Simulation summary

Q: What does LDA give for GaSc$_2$N$_3$ in C2/m (remark: doubtful: it includes the strain energy of another functional's geometry)?
A: The formation energy is -1.66 eV per atom.

Task: estimate the GW (G0W0@PBE) result for cubic zirconium oxide in Fm$\bar{3}$m (at 3 GPa).
Answer: computed band gap 4.75 eV
As measured, ZrO2 (cubic fluorite, Fm-3m) at ambient pressure has a band gap of 5.8 eV (indirect).

Q: What does RPBE give for AlGaSc$_2$O$_6$ in P$\bar{6}$m2 (at 8 GPa)?
A: The mean electron effective mass is 0.61 electron masses.

Q: What does r²SCAN give for MoGeC$_2$ in P3m1 (ε_[0001] = +4.5%, uniaxial)?
A: The density of states within about 0.2 eV of the Fermi level is 0.423 states/eV per atom.

Task: estimate the LDA result for In$_2$GeSiO$_7$ in Cm (remark: doubtful).
Answer: hole mass (harmonic mean over directions) 2.485 m_e

Q: What does GGA-PBEsol give for L10 PdFe in P4/mmm?
A: The lowest optical phonon at the zone centre (negative if imaginary) is 174.3 cm⁻¹.

Task: estimate the PBE+U result for In$_8$PtGd$_2$ in P4/mmm.
Answer: volume 24.7 Å³ per atom

Q: What does GGA-PBEsol give for TiZrHfN$_3$ in Imm2 (ε_[100] = +0.8%, uniaxial)?
A: The volume is 11.0 Å³ per atom.

Task: estimate the GGA-PBEsol result for Ni$_2$Pt$_3$Fe in P2/m (under biaxial strain of +1.6% in the (001) plane, other dimensions fixed).
Answer: computed band gap 0.00 eV

Q: What does r²SCAN give for tetragonal hafnium dioxide (ε_[100] = -1.6%, uniaxial)?
A: The lattice constant c is 5.212 Å, the density is 10.55 g/cm³, the mean distance to the nearest neighbour is 2.052 Å, the shortest distance from O to its first shell of neighbours is 2.044 Å, the longest distance from O to its first shell of neighbours is 2.068 Å and the mean transverse strain is 0.586 %.
Experiment gives unstrained HfO2 (phase not stated) a density of 10 g/cm³.

Task: estimate the SCAN result for HfFe$_2$BaO$_6$ in P4/mmm (remark: doubtful).
Answer: largest spin moment on one atom 3.491 μB

Task: estimate the PBE+D3 result for zinc-blende GaN in F-43m.
Answer: volume 11.7 Å³ per atom
In the lab, GaN (P63mc) shows a volume of 11.52 Å³/atom (diffraction).

Task: estimate the GGA-PBEsol result for a two-dimensional (2D) nanosheet of indium(II) sulfide (InS) (under an in-plane biaxial strain of +6%).
Answer: mean distance to the nearest neighbour 2.577 Å, height between the outermost atoms 4.897 Å, shortest distance from S to its first shell of neighbours 2.577 Å and longest distance from S to its first shell of neighbours 2.577 Å

Task: estimate the r²SCAN result for Ga$_4$As$_3$N in P$\bar{4}$3m.
Answer: computed band gap 0.00 eV

Task: estimate the SevenNet-l3i5+D3(BJ) (machine-learned potential) result for AlInO$_3$ in R3m.
Answer: bulk modulus 185 GPa

Q: What does RPBE give for half-Heusler NiHfSi (ε_[001] = +2.25%, uniaxial)?
A: The volume is 16.7 Å³ per atom.